Formula  Space group  Case  Functional  Remark  Result  experimental value
Ni2ZnGa  Pmm2  -  DFT (PBE)  -  lattice parameter a 2.833 Å; b 5.973 Å; cell parameter along the c axis 8.702 Å; crystal density 8.540 g/cc; nearest-neighbor distance averaged over all atoms 2.498 Å; distance from gallium to the closest atom in its first coordination shell 2.475 Å  -
BaCaHf2O6  Pm, no. 6  lattice parameters set to BaCaTi2O6 values  DFT (PBEsol)  -  calculated direct band gap 3.646 eV  -
NTi  I4/mmm, no. 139  at a pressure of 10 GPa  DFT (r2SCAN)  -  near-Fermi-level density of states (DOS, window half-width ≈ 0.4 eV) 0.374 states/eV per atom  -
FeO4Ta  F222, no. 22  -  DFT (PBEsol)  doubtful: it includes the strain energy of another functional's geometry  formation energy per atom -2.3 eV per atom  -
Ta2Nb4AsP5  Cm  -  TPSS  -  volume 16 A^3/atom  -
B2N3Sb  P-3m1, no. 164  -  r2SCAN+rVV10  -  calculated band gap Eg 0.6 eV  -
ordered Hf0.5Zr0.5O2  Cmmm, no. 65  -  DFT (PBE)  -  volume 13 A^3/atom  -
MnCoAs  P4/nmm  -  DFT (PBEsol)  -  calculated band gap Eg 0.0 eV  -
AlGaInN3  Imm2, no. 44  -  MACE-MPA-0 (machine-learned potential)  without LO-TO splitting  highest optical phonon frequency at Γ 579 cm-1  -
Cu2GaO4Sc  P-3m1, no. 164  -  hybrid DFT (HSE06)  -  calculated band gap Eg 2.5 eV  -
CuMg  Pm-3m  -  AM05  without LO-TO splitting  highest optical phonon frequency at Γ 244 cm-1  -
Ga5PSb4  I-4  -  PET-MAD-S 1.6 (machine-learned potential)  -  G_Hill 34.28 GPa; Hill Young's modulus EH 84.71 GPa; single-crystal elastic constant C11 91.75 GPa; single-crystal elastic constant C12 30.33 GPa; single-crystal elastic constant C13 37.89 GPa; single-crystal elastic constant C33 84.39 GPa  -
ordered KCl0.5Br0.5  P-1, no. 2  -  HSE06@PBE  -  calculated band gap Eg 5.8 eV  -
ordered W0.5Mo0.5N  P3m1, no. 156  -  PET-OMat-S (machine-learned potential)  -  volume 10 A^3/atom  -
cubic BaSnO3  Pm-3m  +1.5% uniaxial strain along [110]  rigid-ion Morse (force field)  -  volume 14 A^3/atom  unstrained BaSnO3 (Pm-3m): volume = 13.87 Å³/atom (diffraction)
ordered Ta0.5Nb0.5P  Imm2, no. 44  -  DFT-LDA  -  G_Hill 121.2 GPa; Hill Young's modulus EH 306.8 GPa  -